As measured, TiO2 (rutile, P42/mnm) has a mean surface energy of 2.2 J/m² (calorimetry). According to PBEsol, titanium dioxide-B (001) (film 12.7 angstroms in thickness) (remark: doubtful: it includes the strain energy of another functional's geometry) has a surface energy of 0.59 J m-2.
According to PBEsol, a neutral missing palladium atom (V_Pd) (site 1 of 3) in PtPd5Si3 [Amm2] (36-atom supercell, elemental reference states) has a formation enthalpy of 1.64 eV.
At the PBE+D3(BJ) level, NbMo2WTe8 [Pm] shows a calculated density of 8.427 g cm⁻³, an average nearest-neighbor distance of 2.744 Å, a length of lattice vector a of 6.387 Å, a lattice parameter b of 3.496 Å, a c of 13.18 Å and a lattice parameter β (conventional cell) of 94.22 °.
Experimentally, unstrained CuBS2 (I-42d) has a = 5.044, c = 8.947 Å (powder X-ray diffraction). According to PBEsol, CuBS2 [I-42d] (biaxially strained by +0.5% in the ordered crystal's own (001) plane) has a length of lattice vector a of 4.963 Å and a c of 9.004 Å.